Computed values

According to r2SCAN, Sc6Co3InGa2 (space group Cmmm) has a magnetic moment per atom of 0.2 μB/atom.

According to r2SCAN, NbVAl6 (space group P4/mmm) has a volume of 15 Å³ per atom.

At the vdW-DF level, RuPtGaAl (space group F-43m) shows a minimum optical phonon frequency ω_min at the Γ point (imaginary modes negative) of 136.6 1/cm.

According to HSE06, MgZrRuAu (space group P4mm) (remark: doubtful: it includes the strain energy of another functional's geometry) has a formation energy per atom of -0.6 eV atom⁻¹.

According to r²SCAN-L, Ta2ZrSi3C6 (space group P3m1) has a formation energy per atom of 0.0 eV atom⁻¹.

At the PBEsol level, gallium orthoarsenate (space group I-4) shows a K_0 of 24 GPa.

At the PET-MAD-S 1.6 (machine-learned potential) level, K2Na2HgAs2 (space group R-3m) shows a volume of 33 Å³ per atom.

According to MACE-MPA-0 (machine-learned potential), In3VNi2Se6 (space group P-62m) has a volume of 22 Å³ per atom.

At the PBEsol level, Fe2CoIr6 (space group P-31m) shows an electronic DOS in a window of about ±0.2 eV centered on the Fermi energy of 1.031 states/eV per atom, a spin polarization near E_F of -10.35 % and a maximum local spin moment of 2.466 μ_B.

At the HSE06 level, ScBiO3 (space group Cc) ((001) plane strained biaxially by -1.5%) shows a volume of 14 Å³ per atom. As measured, unstrained ScBiO3 (C2) has a volume of 13.73 Å³/atom (diffraction).

According to r2SCAN, SrCa2Mg6N6 (space group P-31m) has a volume of 14 Å³ per atom.

At the r2SCAN level, zincblende aluminum antimonide (+2% (111) biaxial strain, out-of-plane dimension fixed) shows an average nearest-neighbor distance ⟨d_NN⟩ of 2.697 Å, a distance from antimony to the closest atom in its first coordination shell of 2.697 Å and a distance from antimony to the furthest atom in its first coordination sphere of 2.719 Å.